First-principles data

Measurements on ZnO (F-43m) find a band gap of 3.27 eV (zinc blende). PBE predicts that ZnO (F-43m) has a calculated smallest direct gap of 0.716 eV. LDA gives F₂OSn₂ (C2/m) (+1% isotropic strain within the (001) plane) a calculated smallest direct gap of 2.548 eV. In the lab, WSSe (alloy, P63/mmc) shows an optical gap of 1.77 eV (1 layer, micro-photoluminescence peak). HSE06@PBE gives WSSe (Pm) (-1.2% biaxial strain in the (001) plane) a calculated smallest direct gap of 1.580 eV. Experiment gives unstrained N4Si3 (c (cubic), Fd-3m) a band gap of 4.8 eV. HSE06@PBE predicts that beta-N₄Si₃ (-2% isotropic strain within the (101̄0) plane) has a calculated smallest direct gap of 6.238 eV. PBEsol predicts that Sr2ZrSnS6 (P-3m1) has a calculated smallest direct gap of 0.565 eV. HSE06 predicts that AlN₃Sc₂ (Immm) has a calculated smallest direct gap of 2.879 eV. r2SCAN predicts that KLaTi2O6 (Pmm2) (+5.4% shear strain between [001] and [010]) has a calculated smallest direct gap of 2.515 eV. revPBE+D3(BJ) gives CdGeO₄Zn (Imma) ((010) in-plane biaxial strain of +1.5%, no out-of-plane cell relaxation) a calculated smallest direct gap of 1.012 eV. HSE06@PBE gives AgBr₂K (P3̄m1) (-0.75% isotropic strain within the (0001) plane) a calculated smallest direct gap of 3.694 eV. Experiment gives KCl (Fm-3m) a band gap of 8.7 eV (rock salt, mostly low-temperature values). GW (G0W0@LDA) gives rock-salt KCl (Fm-3m) a calculated smallest direct gap of 8.081 eV. Experimentally, BN (hexagonal (h-BN), P63/mmc) has a smallest direct gap of 6.4 eV (film, 300 K, photocurrent spectroscopy). PBEsol gives w-BN (P63mc) (-2% biaxial strain in the (10-10) plane) a calculated smallest direct gap of 7.950 eV. In experiments on MgO6Sr2W (I4/m), the optical gap is 3.6 eV (at room temperature, from the onset of optical absorption). LDA gives tetragonal MgO₆Sr₂W a calculated smallest direct gap of 3.006 eV. GW (G0W0@PBEsol) gives O₆Pb₂TiZr (Fm3̄m) a calculated smallest direct gap of 2.761 eV. GW (G0W0@PBE) predicts that AlBN₂ (R3m) has a calculated smallest direct gap of 5.504 eV. PBE predicts that O₄Se₂Si₃ (C2) has a calculated smallest direct gap of 2.636 eV. HSE06 predicts that Ba2SnTiO6 (Pmm2) has a calculated smallest direct gap of 3.979 eV. PBEsol+SOC predicts that cubic Br₃CsSn (Pm3̄m) (-1.2% isotropic strain within the (111) plane) has a calculated smallest direct gap of 0.199 eV. In experiments on unstrained GaP (F-43m), the smallest direct gap is 2.78 eV (E0 end point of the alloy series). PBE predicts that GaP (R3̄m) (+1.5% isotropic strain within the (0001) plane) has a calculated smallest direct gap of 0.912 eV. PBE0 gives Al6P4SbAs (Cm) a calculated smallest direct gap of 2.515 eV. PBE gives PbGe3Se4 (Cm) a calculated smallest direct gap of 0.184 eV. HSEsol predicts that a nanosheet of SSeSn has a calculated smallest direct gap of 2.054 eV. HSE03 gives HfSiO4 (P63mc) a calculated smallest direct gap of 6.055 eV. Experiment gives GaP0.5As0.5 (alloy, F-43m) a smallest direct gap of 2.04 eV (polycrystal, 1e+17 carriers per cm³, 300 K, electroreflectance). PBEsol predicts that AsGa₂P (P3m1) has a calculated smallest direct gap of 0.825 eV. GW (G0W0@PBE) predicts that BSb (F-43m) has a calculated smallest direct gap of 3.090 eV. In experiments on MgO4Zn3 (alloy, P63mc), the band gap is 3.83 eV (film, optical absorption). vdW-DF2 predicts that MgO₄Zn₃ (P4̄3m) has a calculated smallest direct gap of 1.596 eV. Experimentally, unstrained O2Ti (brookite, Pbca) has a band gap of 3.0 eV. GFN1-xTB (tight binding) gives brookite O₂Ti (+1.2% isotropic strain within the (001) plane) a calculated smallest direct gap of 2.104 eV. GW (G0W0@PBE) predicts that Mg3SSeTe (P3m1) has a calculated smallest direct gap of 2.584 eV. Measurements on Ta2O5 (Amm2) find a band gap of 4.0 eV (powder, diffuse reflectance). PBE predicts that Ta2O5 (Cmmm) has a calculated smallest direct gap of 2.880 eV. r²SCAN+D3(BJ) predicts that Hf₂Se₈TiZr (P3̄m1) (-2.4% isotropic strain within the (0001) plane) (remark: doubtful: the gap is so narrow that the bands may be crossed or inverted) has a calculated smallest direct gap of 0.328 eV. Experimentally, Se (P3221) has a smallest direct gap of 1.95 eV (at an unstated temperature). HSE06@PBE predicts that trigonal Se has a calculated smallest direct gap of 1.089 eV. PBE0@PBE predicts that BaO₆SrZr₂ (P4/mmm) has a calculated smallest direct gap of 6.101 eV. HSE06@PBE gives C₆GeSi₅ (Cm) (constrained to the PbSi₅C₆ lattice) a calculated smallest direct gap of 2.549 eV.